DFT results

PBEsol+SOC predicts that sodium nickelate (NaNiO₂) in P2₁/c, no. 14 has a density of states within about 0.2 eV of the Fermi level of 0.209 states/eV per atom, a largest spin moment on one atom of 0.703 μB and a largest orbital moment on one atom, in size of 0.041 μB. In experiments on NaNiO2 (monoclinic Jahn-Teller distorted layered structure, C2/m), the ordered moment is 1 μB (powder, for Ni, neutron diffraction).